Simulation summary

[r2SCAN] tetragonal AgRbCsCl7 [I-4m2, No. 119]: volume per atom = 30.6 Å^3/atom
[MS2] Ir [R-3m]: volume per atom = 14.0 Å^3/atom [experiment: Ir (Fm-3m): volume 14.15 Å³/atom (diffraction)]
[rMS-RPBEl] Sc2IrAg [P4/mmm]: volume per atom = 18.2 Å^3/atom
[SevenNet-l3i5 (machine-learned potential)] orthorhombic ordered Ge0.25Si0.75 [Pmma, No. 51]: volume per atom = 21.2 Å^3/atom
[PBEsol] CdHg3Se4 [Pm-3m]: volume per atom = 22.7 Å^3/atom
[rev-vdW-DF2] orthorhombic ordered Cd0.75Zn0.25Te [Amm2, No. 38]: volume per atom = 33.6 Å^3/atom
[r2SCAN+D3(BJ)] monoclinic W4Se3STe4 [Cm, No. 8]: volume per atom = 23.2 Å^3/atom
[HISS] cubic CoFeCrSi [F-43m, No. 216] (remark: doubtful): volume per atom = 12.5 Å^3/atom
[PBEsol] tetragonal CuAg2Mg [I4/mmm, No. 139]: volume per atom = 15.6 Å^3/atom
[PBEsol] C40 CrSi2 [P6222], at 5 GPa: volume per atom = 11.3 Å^3/atom [experiment: CrSi2 (P6422) at ambient pressure: volume 12.02 Å³/atom (diffraction)]
[PBEsol+D3(BJ)] tetragonal ordered Sn0.5Ge0.5O2 [I-4m2, No. 119]: volume per atom = 12.0 Å^3/atom
[HSE06] tetragonal Au2SrSi2 [I4/mmm, No. 139]: volume per atom = 19.8 Å^3/atom [experiment: volume 19.36 Å³/atom (diffraction)]
[HSE12s] monoclinic Pb2Ge3C [Cm, No. 8]: volume per atom = 23.6 Å^3/atom
[MACE-MPA-0 (machine-learned potential)] SrCaMgN6C6O6 [R3]: volume per atom = 10.7 Å^3/atom
[PBEsol+D3(BJ)] rhombohedral SiP [R-3m, No. 166]: volume per atom = 18.7 Å^3/atom [experiment: SiP (Cmc21): volume 20.64 Å³/atom (293 K, diffraction)]
[PBEsol] NaLaLi2Cl6 [R3]: volume per atom = 23.2 Å^3/atom